First-principles data

| Compound | Space group | System | Functional | Remark | Result | experiment |
|---|---|---|---|---|---|---|
| (AsClF2)(AsCl2F) | #1 | - | r2SCAN+rVV10 | - | ΔHf -1.6 eV/atom | - |
| lepidocrocite (iron oxyhydroxide) | #63 | - | r²SCAN | - | maximum atomic magnetic moment μ_max 3.80 μB; Js 0.00 T; energy change from FM to the most stable non-FM ordering -182 meV per magnetic atom | FeO2H (Pnma): ordered moment 4.45 μB (powder, for Fe, neutron diffraction); FeO2H (goethite, Pnma): saturation magnetisation 0.0025 T (weak parasitic ferromagnetism, approximate) |
| Mn3CrO8 | #1 | - | r2SCAN+U | - | cell volume per atom 10 Å³ per atom | - |
| LiLaMn5Ge4 | #65 | - | r²SCAN | the magnetic order is undecided | maximum atomic magnetic moment μ_max 4.17 μB; Js 0.00 T; absolute spin polarisation at the Fermi level 0.0 %; energy change from FM to the most stable non-FM ordering -120 meV per magnetic atom | - |
| La3SbO3F3 | #166 | - | r2SCAN+D4 | - | ΔHf -3.7 eV/atom | - |
| Sr2CuO2F2 | #139 | - | HSE | - | maximum atomic magnetic moment μ_max 0.65 μB; Js 0.00 T | - |
| Tl2CdGeTe4 | #121 | - | r2SCAN+rVV10 | - | cell volume per atom 32 Å³ per atom | volume 31.08 Å³/atom (175 K, diffraction) |
| NiFe(PO4)F | #15 | - | PBE+U | - | calculated band gap Eg 3.0 eV | - |
| CePtSi2 | #63 | - | GGA-PBE | - | magnetic moment per atom 0.0 μB per atom | - |
| dinickel nitride | #123 | - | r²SCAN | - | magnetic moment per atom 0.0 μB per atom | - |
| IrTeI | #216 | gap: HSE06, wavelength: 589, thickness: 500 | HSE06 (with PBE's spin-orbit coupling added) | - | calculated offset of the smallest direct gap above the band gap in the presence of spin-orbit interaction 0.00 eV | - |
| FeOCl2 | #1 | - | r2SCAN+U | - | magnetic moment per atom 0.0 μB per atom | - |
| β-lithium phosphate | #31 | - | G0W0 with the Bethe-Salpeter equation (from r2SCAN) | - | lowest direct exciton energy (G0W0+BSE) 8.73 eV; calculated exciton binding energy included in the optical gap 1.29 eV | - |
| Tl2SiXeF6 | #139 | - | r²SCAN | - | magnetic moment per atom 0.0 μB per atom | - |
| PaBiSb | #129 | - | r2SCAN+rVV10 | - | elastic shear modulus 43 GPa; E-modulus 110 GPa | - |
| Tl2BaSnS4 | #18 | - | r2SCAN+rVV10 | - | magnetic moment per atom 0.0 μB per atom | - |